Simulation summary

Calculations on rocksalt CdS (under biaxial strain of -1% in the (001) plane) with DFT (PBEsol) yield an atomic volume of 19 Å³ per atom. When unstrained CdS (F-43m) is measured, the volume is 24.81 Å³/atom (diffraction). With DFT (LDA), we obtain for KHSe (No. 160) an atomic volume of 23 Å³ per atom. Calculations on tetradymite-type Bi2Te2Se (No. 166) with rVV10 yield an atomic volume of 34 Å³ per atom. With DFT (LDA), we obtain for AlIn2YN4 (No. 82) an atomic volume of 14 Å³ per atom. With hybrid DFT (HSE06), we obtain for La2SbS (No. 12) an atomic volume of 30 Å³ per atom. With DFT (r2SCAN), we obtain for InGaNAs (Pmn21) an atomic volume of 19 Å³ per atom. Calculations on CdSnS2 (No. 123) with DFT (LDA) yield an atomic volume of 21 Å³ per atom. With rVV10, we obtain for Bi2RuLiO6 (No. 146) (remark: not the ground state) an atomic volume of 13 Å³ per atom. With DFT (PBEsol), we obtain for RhPt3 (No. 65) an atomic volume of 15 Å³ per atom. With DFT (r2SCAN), we obtain for MgCd5S5Se (No. 156) an atomic volume of 26 Å³ per atom. Calculations on VZrHf2N4 (No. 47) with SevenNet-l3i5 (machine-learned potential) yield an atomic volume of 11 Å³ per atom. Calculations on InLi5O4 (No. 10) with DFT (PBEsol) yield an atomic volume of 9 Å³ per atom.